ordered AgTa0.5Nb0.5O3 in C2
functional: MACE-MPA-0 (machine-learned potential)
lowest optical phonon at the zone centre (negative if imaginary): -34.58 cm⁻¹

vacancy-ordered double perovskite Cs2PtI6, -2.4% biaxial strain in the (001) plane
functional: r²SCAN
volume: 41.9 Å³/atom
measured: unstrained Cs2PtI6 (Fm-3m): volume 40.73 Å³/atom (diffraction)

Sc2Li2Sn in P4/mbm
functional: GGA-PBE
formation energy: -0.19 eV/atom

Si3C in R3m, -4.5% uniaxial strain along [1-100]
functional: LDA
density of states within about 0.2 eV of the Fermi level: 0.230 states/eV per atom
mean Fermi velocity: 8.846 10⁵ m/s
energy relative to the unstrained cell: 12.05 meV/atom
uniaxial stress, positive in tension: -6.922 GPa

ZrTiGe2Si2 in F222, +0.75% biaxial strain in the (001) plane
functional: GGA-PBEsol
volume: 16.2 Å³/atom

Co2Pd3Ni3Ge8 in Pm, +0.8% biaxial strain in the (100) plane
functional: GGA-PBE
density of states within about 0.4 eV of the Fermi level: 0.385 states/eV per atom
energy relative to the unstrained cell: 0.992 meV/atom
mean in-plane stress, positive in tension: 1.238 GPa

MnNiZn2Te4 in Pmm2, -2% biaxial strain in the (001) plane
functional: PET-OMat-S (machine-learned potential)
energy relative to the unstrained cell: 2.561 meV/atom
mean in-plane stress, positive in tension: -0.744 GPa

HfZrPtP in P21/m
functional: MACE-MPA-0 (machine-learned potential)
lowest optical phonon at the zone centre (negative if imaginary): 69.01 cm⁻¹

RuNiGe2 in Pmn21, -1% biaxial strain in the (010) plane
functional: r²SCAN
volume: 13.9 Å³/atom

SrZnSeTe in R3m
functional: MACE-MPA-0 (machine-learned potential)
volume: 27.9 Å³/atom

V2Se2Te, 2D form
functional: GGA-PBE
remark: doubtful
work function: 4.96 eV

SnO2 in P3221
functional: GGA-PBE
mean electron effective mass: 0.37 m_e
measured: SnO2 (P42/mnm): electron mass 0.3 m_e (density-of-states)

ordered Ge0.375Si0.625 in Amm2, +1.5% biaxial strain in the (001) plane
functional: GW (G0W0 from PBE)
calculated smallest direct gap: 0.819 eV

TiSiO4 in I-4
functional: GGA-PBE
elastic Debye temperature: 454.9 K

Ga2Al5As7 in C2, +3% biaxial strain in the (100) plane, other dimensions held
functional: GFN1-xTB (tight binding)
energy relative to the unstrained cell: 16.44 meV/atom
mean in-plane stress, positive in tension: 3.591 GPa

ordered Sc0.5Al0.5BN2 in Pm
functional: PET-OMat-S (machine-learned potential)
shear modulus (Hill average): 58.04 GPa
Young's modulus (Hill average): 156.2 GPa
Poisson's ratio (Hill average): 0.346
longitudinal speed of sound in a polycrystal: 8.806 km/s
transverse speed of sound in a polycrystal: 4.273 km/s
elastic Debye temperature: 668.7 K